Computed values

1. TaNb12In3 (Pmmm), (114) surface: DFT-r2SCAN specific surface energy 2.2 J m-2
2. triclinic MoSb2O6 (P-1): r2SCAN+rVV10 magnetic moment 0.0 Bohr magnetons per atom
3. cubic Li2PtIn (F-43m), (1 1 0) surface plane: r2SCAN+rVV10 specific surface energy 1.1 J m-2
4. Ca3SnH2 (Cmcm), (110) surface, another cut: DFT-r2SCAN specific surface energy 0.9 J m-2
5. orthorhombic Ba2Bi3 (Immm), (1 1 2) surface plane: r2SCAN+rVV10 specific surface energy 0.5 J m-2
6. Co(SO4)F (P-1): r2SCAN+rVV10 with the gap of HSE06, with independent particles extinction coefficient k of the film at 365 nm 1.01, refractive index n of the film at 365 nm 2.38
7. triclinic Cu2Zn3Sb4O16 (P1): r2SCAN+U volume per atom 13 Å³/atom
8. hexagonal InTe (P6_3/mmc): r2SCAN+rVV10 K_0 23 GPa; vs expt.: InTe (I4/mcm): bulk modulus 28.7 GPa (high-pressure diffraction)
9. tetragonal Ga2GeTe (I-42d), temperature: 600, bands: hse06, carriers: electrons, doping: 19: perturbation theory (r2SCAN) AMSET input high-frequency relative permittivity 13.6
10. monoclinic Li4Mn3Ti5O16 (Cm): r2SCAN+U K_0 136 GPa
11. trigonal Ca3Al4Si6 (P-3m1), (10-12) surface plane: DFT-r2SCAN specific surface energy 0.8 J m-2
12. tetragonal MgHgCd2Se4 (I-42m): AMSET without the carriers' screening of phonons (r2SCAN's bands fitted to HSE06's, with spin-orbit coupling) Fröhlich scattering fraction for electrons in the impurity-free crystal at 600 K 97 %, n-type power factor anisotropy at 600 K (AMSET, best-axis peak over worst-axis value at the same doping) 1.1, (S²σ)_max along the best-performing axis (n-type, T = 600 K, AMSET) 3.2 μW/(cm K²), electrical conductivity at an electron concentration of 10¹⁹ cm⁻³ and 600 K (AMSET) 129 S/cm, electron mobility at n = 10¹⁹ cm⁻³ and 600 K (AMSET) 81 cm² V⁻¹ s⁻¹